Formula  Symmetry  System  Theory  Remark  Result  experiment
TiReS2Se2  P-6m2, #187  (0001) in-plane biaxial strain of -1.5%  PBE+D3(BJ)  doubtful  magnetic moment per atom 0.09 μ_B/atom  -
Hf3ZrO8  I-42m  -1% uniaxial strain along [001]  PBEsol  -  me* 0.78 m_0  -
Hf2CoNiSi2  R3m, #160  ε_[0001] = +1%, uniaxial  PBEsol  -  average DOS within approximately ±0.2 eV of the Fermi level 1.225 states/eV per atom; spin polarisation of the electronic states near the Fermi level -20.29 %; largest on-site spin moment 0.305 μ_B; strain energy per atom 0.571 meV/atom; stress along the uniaxial loading direction (positive for tension) 1.353 GPa  -
PtBi2  P31m  -1.5% biaxial strain in the (0001) plane  r2SCAN  -  average DOS within approximately ±0.2 eV of the Fermi level 0.320 states/eV per atom; direction-averaged in-plane stress σip (positive for tension) -1.578 GPa  -
SnSiSSe3  P3m1  -  PET-MAD-S 1.6+D3(BJ) (machine-learned potential)  -  bulk modulus 37 GPa  -
rock-salt RbBr  -  -  PET-OMat-S (machine-learned potential)  -  atomic volume 43.3 Å³/atom  volume = 40.65 Å³/atom (diffraction)
ScIrSi3  I4mm, #107  uniaxial ε_[110] = +4.5%, ε⊥ = 0  PBEsol  -  mean nearest-neighbour distance 2.454 angstrom; smallest first-neighbour distance of silicon 2.302 angstrom; longest Si–neighbour distance in the first coordination sphere 2.547 angstrom  -
Mg2Zn3S4Se  R3m, #160  +4.5% biaxial (0001) strain at constant perpendicular cell length  PBEsol  -  me* 0.16 m_0  -
B2 AlCo  Pm-3m, #221  -  vdW-DF-cx  -  elastic tensor component C44 147.9 GPa; isotropic Poisson ratio (VRH) 0.244; polycrystalline longitudinal elastic wave velocity vl 7.277 km s⁻¹; S-wave velocity of the polycrystalline material 4.236 km s⁻¹; Debye temperature from elastic wave velocities 620.5 K  Debye temperature = 630 K (calorimetric, adiabatic low-temperature calorimetry)
Al2PSb  P4/mmm  at 1.5 GPa  PBEsol  -  atomic volume 19.4 Å³/atom  -
CdCN2  R-3m, #166  -  r2SCAN  -  atomic volume 13.3 Å³/atom  volume = 13.10 Å³/atom (diffraction)
CrFeCuGa  P4mm  at 16 GPa  LAK  -  average DOS within approximately ±0.4 eV of the Fermi level 0.521 states/eV per atom; largest on-site spin moment 3.482 μ_B  -
WMoS2Se2  P3m1, #156  -  PBE+D3(BJ)  -  atomic volume 18.4 Å³/atom  -
CdHgTe2  P3m1, #156  -  LDA  -  calculated band-gap energy 0.00 eV  -
Cs3As5O9  P31m, #157  -  PBEsol  -  εs 7.7  -
Ga2AlSbAs2  I-4m2, #119  -  HSE06@PBE  -  calculated band-gap energy 1.00 eV  -
YGaAl2N4  Cm, #8  with the lattice vectors of InGaAl2N4  PBEsol  -  mean nearest-neighbour distance 1.914 angstrom; average nearest-neighbor distance at the 4-coordinate Y site 2.134 angstrom  -
CoSbO4  I-4m2  +1.6% biaxial strain in the (100) plane  LDA  doubtful  magnetic moment per atom 0.13 μ_B/atom  -
KAgO  I4/mmm, #139  -  PBE  doubtful  direction-averaged hole mass mh (harmonic mean) 3.219 m_0  -
CsCl-type SiRu  Pm-3m  on the lattice of AlRu  PBEsol  -  Hill shear modulus 82.55 GPa; Young's modulus (Voigt–Reuss–Hill average) 217.4 GPa; elastic tensor component C11 414.6 GPa; elastic tensor component C12 89.18 GPa; elastic tensor component C44 50.48 GPa  -
HfZrVSe6  -  nanosheet  LDA  -  magnetic moment per atom 0.12 μ_B/atom  -
LiFe2ZnAs2  P4mm, #99  ε_[001] = -1%, uniaxial  PBEsol  -  average DOS within approximately ±0.2 eV of the Fermi level 0.536 states/eV per atom; strain energy per atom 0.483 meV/atom; stress along the uniaxial loading direction (positive for tension) -1.673 GPa  -
PtV2P2Br2  C2/m  -2% uniaxial strain along [100]  PBE  -  longest V–neighbour distance in the first coordination sphere 2.372 angstrom; mean transverse strain ε_trans 0.796 %  -
Pb2CoN2  I4/mmm, #139  -  PBEsol  not the ground state  magnetic moment per atom 0.44 μ_B/atom  -